Simulation summary

When Re substituting for Mn in Co4 Mn1 Y1 in F-43m (on 1 of 4 sublattice sites) is calculated with PBEsol+DMFT, the largest screened d-shell local moment in the paramagnetic phase is 3.826 Bohr magnetons and the highest instantaneous on-site magnetic moment of the d electrons is 3.929 Bohr magnetons.
When CrMoPt2Ni12 in Cmmm is calculated with DFT (PBEsol), the bulk modulus B is 240 GPa.
When a neutral Ir-on-Si antisite (next to 8 Ru) in Ir1 Ru7 Si8 in Fmmm (32-site supercell) is calculated with DFT (r2SCAN) (remark: doubtful), the average DOS within approximately ±0.4 eV of the Fermi level is 0.393 states/eV per atom.
When Co1 Ge1 Sn1 (110) in F-43m (6.2 Å slab) is calculated with hybrid DFT (HSE06) (remark: doubtful: it includes the strain energy of another functional's geometry), the surface energy is 1.09 J/m^2.
We ran DD-r2SCANH on chalcopyrite CuBS<sub>2</sub> and found that its calculated largest energy gap near the Fermi level is 2.816 eV and its calculated energy gap between occupied and unoccupied states is 2.816 eV. As measured, CuBS2 (I-42d) has an optical gap of 3.61 eV (at an unstated temperature, by diffuse reflectance, on a powder).
When Al2 Ga2 Mn3 O12 Y1 in C2/m is calculated with DFT (r2SCAN) (remark: not the ground state), the enthalpy of formation is -2.61 eV/atom.
We ran rVV10 on a nanosheet of S2 Sb2 Te1 in R3m (layer count 3) and found that its cleavage energy is 0.53 J/m^2.
We ran r2SCAN+rVV10 on Se substituting for O (site 2 of 4) in Bi1 I1 O4 in Pca2<sub>1</sub> (on 1 of 16 sublattice sites) and found that its ΔE<sub>sub</sub> is 2.94 eV.
When Ir substituting for Ru in P2 Ru2 Sr1 in I4/mmm (on 1 of 10 sublattice sites) is calculated with DFT (PBEsol), the ΔE<sub>sub</sub> is 0.08 eV.
We ran WC on Ru2RhPt in P4mm and found that its calculated VBM–CBM gap is 0.00 eV.
When Sn5SiN8 in Pm is calculated with DFT (PBEsol) (remark: doubtful), the direction-averaged hole mass m<sub>h</sub> (harmonic mean) is 1.632 mₑ.
When Sn substituting for Al in Al1 As4 Ga1 In2 in R3m (on 1 of 4 sublattice sites) is calculated with SevenNet-l3i5 (machine-learned potential), the ΔE<sub>sub</sub> is 0.88 eV.